First-principles data

Task: estimate the optB86b-vdW result for IrMnSn (F-43m) (remark: in its own antiferromagnetic order).
Answer: net magnetic moment 0.00 μB per atom

Task: estimate the revPBE result for corundum-type V2O3 (R-3c).
Answer: formation energy -2.12 eV per atom
In the lab, V2O3 (R-3c) shows a formation enthalpy of -299.4 kcal/mol (298 K).

Q: What does vdW-DF-cx give for AgCs2F4 (Cmce)?
A: The spin moment of Ag is 0.43 μB.

Q: What does PBEsol with its own U and V give for Li2MoO6Te (P21/c) (with r2SCAN cell and atomic positions)?
A: The calculated band gap is 3.64 eV.

Task: estimate the PBE+D3 result for DyAs (dysprosium arsenide) (Fm-3m).
Answer: lattice constant a 5.743 Å
Experiment gives it a = 5.794 Å (NaCl type).

Q: What does vdW-DF-cx give for jamesonite FePb4S14Sb6 (remark: it relaxed far from the starting structure)?
A: The net magnetic moment is 0.00 μB per atom.

Task: estimate the r2SCAN meta-GGA result for AgI3O9Pd (P-1).
Answer: volume 15.7 Å³ per atom
Measurements on it find a volume of 15.61 Å³/atom (173 K, diffraction).

Task: estimate the DFT-LDA result for Ca2Fe2O5 (Pnma).
Answer: elastic constant C33 205 GPa, elastic constant C44 69.0 GPa and elastic constant C66 65.2 GPa

Q: What does r2SCANh give for NaO6Si2V pyroxene?
A: The isotropic shear modulus is 77.4 GPa, the isotropic Young's modulus is 194 GPa, the isotropic Poisson's ratio is 0.250, the elastic constant C11 is 234 GPa, the elastic constant C12 is 95.9 GPa and the elastic constant C13 is 56.5 GPa.

Q: What does revPBE+D3 give for iseite (Mn2Mo3O8) (remark: D3 may have made this false)?
A: The volume is 11.3 Å³ per atom.
Experimentally, Mn2Mo3O8 (P63mc) has a volume of 11.48 Å³/atom (293 K, diffraction).

Q: What does DD-r2SCANH with spin-orbit coupling give for Bi12GeO20 (I23) (with r2SCAN cell and atomic positions)?
A: The calculated least direct gap is 4.04 eV.

Q: What does DFT (PBEsol) give for SrCrO4 (P21/c)?
A: The volume is 14.1 Å³ per atom.
Experiment gives it a volume of 14.26 Å³/atom (diffraction).

Task: estimate the MS2 result for O6RbTe2Y (Pnma).
Answer: calculated band gap 3.29 eV

Task: estimate the HSE06+D3 result for CaCuP2O7 (P21/c).
Answer: formation energy -2.38 eV per atom

Q: What does RPBE give for CoCO3 (R-3c)?
A: The isotropic shear modulus is 42.9 GPa, the isotropic Young's modulus is 112 GPa, the isotropic Poisson's ratio is 0.309, the elastic constant C11 is 191 GPa, the elastic constant C12 is 92.3 GPa and the elastic constant C13 is 55.3 GPa.

Q: What does PBE+D3 give for wurtzite-derived beryllium silicon nitride?
A: The isotropic shear modulus is 178 GPa, the isotropic Young's modulus is 425 GPa, the isotropic Poisson's ratio is 0.193, the elastic constant C11 is 506 GPa, the elastic constant C12 is 126 GPa and the elastic constant C13 is 80.5 GPa.